Calculated properties

Crystal  Symmetry  Case  Theory  Remark  Result  experimental value
ordered Cd0.6Zn0.4Te  Cm  (010) surface, 8.9 Å film  HISS  -  theoretical smallest direct gap 2.656 eV  Cd0.6Zn0.4Te (alloy, F-43m): band gap 1.84 eV (film, 4.5 K, exciton photoluminescence plus binding energy)
Zr2Sn  P63/mmc  (11-20) surface, 10.0 Å film  HISS  doubtful: it includes the strain energy of another functional's geometry  surface energy 1.51 J/m2  -
Fe4CoGe2  R-3m  neutral Co-on-Fe antisite (next to 3 Co, 7 Fe and 4 Ge), 28-atom cell  DFT-r2SCAN  -  mean outward shift of the defect site's first shell of neighbours -0.008 Å; largest shift of a host atom 0.046 Å  -
TiMoCN  P-3m1  Zr incorporated on the Ti sublattice (next to 6 N), 1 in 8  DFT-HSE06  -  substitution energy 0.59 eV  -
MoNi7  Fm-3m  neutral Mo on the Ni site (next to 12 Ni), 32-atom cell, Ni-rich  DFT-r2SCAN  -  formation energy -1.16 eV  -
TiNiAl2  Cmcm  (001) surface, 6.2 Å film  DFT-r2SCAN  -  work function 3.98 eV  -
Sc6Fe3Zn3B2C  C2/m  -  PBEsol+DMFT  -  theoretical band gap 0.00 eV  -
BaPdZn2  R3m  -  DFT-PBEsol  -  density of states within about 0.2 eV of the Fermi level 0.581 states/eV per atom; mean Fermi velocity 5.211 10⁵ m/s; shear modulus (Hill average) 18.52 GPa; Young's modulus (Hill average) 49.65 GPa; elastic constant C11 107.5 GPa; elastic constant C12 56.81 GPa  -
Ge2Si5C  I-4  -  DFT-r2SCAN  -  shear modulus (Hill average) 82.14 GPa; Young's modulus (Hill average) 197.3 GPa; elastic constant C11 191.2 GPa; elastic constant C12 67.39 GPa; elastic constant C13 70.78 GPa; elastic constant C33 190.9 GPa  -
VWRu6  P-6m2  neutral Ru vacancy defect (site 1 of 2), 24-atom cell  AM05  -  density of states within about 0.4 eV of the Fermi level 1.060 states/eV per atom  -
Ra2LaOsO6  Fm-3m  neutral Ra vacancy defect, 30-atom cell, from the pure elements  r2SCAN+D3(BJ)  not the ground state; doubtful: it includes the strain energy of another functional's geometry  formation energy 6.35 eV  -
tetragonal tungsten trioxide  P4/ncc  Pd incorporated on the W sublattice, 1 in 8  r2SCAN+rVV10  doubtful: it includes the strain energy of another functional's geometry  substitution energy 11.58 eV  -
Pb2O3  P21/c  (001) surface, 10.8 Å film  r2SCAN+rVV10  -  surface energy 0.93 J/m2  -
CeCuOTe  P4/nmm  (100) surface, 8.1 Å film  DFT (LDA)  doubtful: it includes the strain energy of another functional's geometry  surface energy 0.81 J/m2  -
ordered Cd0.25Zn0.75Se0.5Te0.5  Amm2  -  DFT-r2SCAN  -  lattice constant a 4.231 Å; lattice constant b 8.543 Å; lattice constant c 12.00 Å  -
ordered ZnS0.1Te0.9  Cm  I incorporated on the Te sublattice (site 9 of 9), 11.1% I  DFT-PBEsol  -  theoretical widest gap near the Fermi level 0.746 eV; theoretical gap between filled and empty levels 0.000 eV  -
ScPt2Zn2Ga2  R-3m  (0001) surface, 6.9 Å film  DFT-PBEsol  doubtful  work function 4.11 eV  -
TiMo2Ga2  P4/mbm  -  DFT-PBEsol  -  formation energy -0.25 eV/atom  -
VMo3Ru12  Imm2  -  DFT-HSE06  doubtful: it includes the strain energy of another functional's geometry  formation energy -0.08 eV/atom  -
Ba2UCu2S5  C2/m  neutral Cu vacancy defect, 30-atom cell, from the pure elements  DFT-HSE06  doubtful: it includes the strain energy of another functional's geometry  formation energy 1.14 eV  -
Nb2CSb  R-3m  (11-20) surface, 11.4 Å film  r2SCAN+SOC  doubtful: it includes the strain energy of another functional's geometry  surface energy 1.91 J/m2  -
NaSr3Be3B3O9F4  R3m  neutral F interstitial, 46-atom cell  DD-r2SCANH  -  theoretical widest gap near the Fermi level 5.713 eV; theoretical gap between filled and empty levels 3.616 eV; net spin moment of the cell 1 μB; largest spin moment on one atom 0.425 μB  -
MnPdTe4  P2/m  -  PBEsol+DMFT  -  theoretical band gap 0.00 eV  -
stannite-type Cu2CdSnTe4  -  S incorporated on the Te sublattice, 6.25% S  DFT-HSE06  doubtful  theoretical widest gap near the Fermi level 0.651 eV  -